DFT results

PET-MAD-S 1.6 (machine-learned potential) predicts that CdMg₄S₈Zn₃ (space group C2, No. 5) has a volume per atom of 21.8 Å^3/atom.
HSE06 gives AgSe₂Y (space group C2/m, No. 12) (-1.5% isotropic strain within the (100) plane) a computed electronic band gap of 2.52 eV.
DSH gives ZnGaNO (space group Pca21) (+3% uniaxial strain along [100]) a computed electronic band gap of 3.02 eV.
r2SCAN predicts that trichromium silicide (Cr₃Si) (space group Pm3̄n, No. 223) (+2% isotropic strain within the (001) plane) has a volume per atom of 11.5 Å^3/atom. Experiment gives unstrained Cr3Si (Pm-3n) a volume of 11.81 Å³/atom (diffraction).
r2SCAN predicts that Cu₃Se₂Te₂V (space group R3m, No. 160) has a volume per atom of 23.7 Å^3/atom.
HSE06 predicts that C₆H₁₂O₆Re₂S₂ (space group P1̄, No. 2) (at p = 8 GPa) has a computed lowest direct bandgap of 2.275 eV.
MACE-MPA-0 (machine-learned potential) gives AcBa₂I₂LaO₄ (space group Pm, No. 6) (Amm2 chemical order, 76% hetero-pairs) a relative energy taking the Amm2 atomic ordering with 53% unlike-species pairs as zero of 7.399 meV/atom.
PET-OMat-S (machine-learned potential) predicts that L12 FePd₃ (space group Pm3̄m, No. 221) (uniaxial strain ∥ [110]: -1.6%) has an energy difference ΔE with respect to the unstrained lattice of 2.245 meV/atom and a uniaxial normal stress (compression negative) of -3.145 GPa.